First-principles data

Calculations on vacancy-ordered double perovskite rubidium hexachlorostannate(IV) (No. 225) with LDA yield a calculated lowest direct bandgap of 2.252 eV. As measured, it has an optical gap of 4.42 eV (powder, diffuse reflectance).
Calculations on SrCdSn2P4 (I-4) with r2SCAN yield a calculated lowest direct bandgap of 0.634 eV.